Computed values

- Pt3RhCa2Sb4 (space group P-4m2): DFT (r2SCAN) calculated band gap E_g 0.00 eV
- monoclinic double perovskite CrSr2SbO6 (space group C2/m): hybrid DFT (HSE06) calculated band gap E_g 3.40 eV
- Co2Y5Si (space group I4/mcm): DFT (r2SCAN) calculated band gap E_g 0.00 eV
- BiLaO3 (space group C2/c): hybrid DFT (HSE06) calculated band gap E_g 4.31 eV
- CuGdSrSe2S (space group Cmcm): DFT (r2SCAN) calculated band gap E_g 1.36 eV
- ScCaCsF6 (space group Imma): DFT (r2SCAN) calculated band gap E_g 7.08 eV
- BaSb2As (space group C2/m): r²SCAN+rVV10 calculated band gap E_g 0.00 eV
- Cs2CePmS4 (space group P2/m): hybrid DFT (HSE06) (remark: 4f levels left out) calculated band gap E_g 2.74 eV
- P2O5 (space group Fdd2): hybrid DFT (HSE06) calculated band gap E_g 7.63 eV [measured: P2O5 (amorphous): optical gap = 8.6 eV (UV absorption edge)]
- Am3Mn2Sb3O14 (space group R-3m): hybrid DFT (HSE06) calculated band gap E_g 2.20 eV
- InMg2SbN4 (space group Pmn21): GW (G0W0 from r²SCAN) calculated band gap E_g 2.52 eV
- Pt2BaSb2 (space group C2/m): hybrid DFT (HSE06) calculated band gap E_g 0.00 eV [measured: Pt2BaSb2 (CaBe2Ge2 type, P4/nmm): band gap = 0 eV (a metal, no gap)]
- Ba6Na2Si4O15 (space group P21/c): hybrid DFT (HSE06) calculated band gap E_g 5.92 eV
- CsVO5P (space group P212121): hybrid DFT (HSE06) calculated band gap E_g 4.38 eV
- Nb2LaRb2O7 (space group Cmcm): hybrid DFT (HSE06) calculated band gap E_g 0.00 eV
- Ti4Sc2N3S3 (space group C2/c): DFT (r2SCAN) calculated band gap E_g 0.00 eV
- TbPSe4 (space group P-1): hybrid DFT (HSE06) (remark: 4f levels left out) calculated band gap E_g 1.98 eV
- Ag6YO8Cl (space group Fm-3m): DFT (r2SCAN) calculated band gap E_g 0.00 eV
- AuHF6 (space group C2): r²SCAN+rVV10 calculated band gap E_g 1.94 eV
- Rb3PmB2O6 (space group P-3m1): hybrid DFT (HSE06) (remark: 4f levels left out) calculated band gap E_g 4.37 eV
- Zn2SrN2 (space group P-3m1): hybrid DFT (HSE06) calculated band gap E_g 1.66 eV [measured: band gap = 1.6 eV (powder)]
- NaThCoH6 (space group F-43m): hybrid DFT (HSE06) calculated band gap E_g 1.95 eV
- La2Si3O9 (space group P63/m): hybrid DFT (HSE06) calculated band gap E_g 6.11 eV
- In2Pt2Pd (space group C2/c): DFT (r2SCAN) calculated band gap E_g 0.00 eV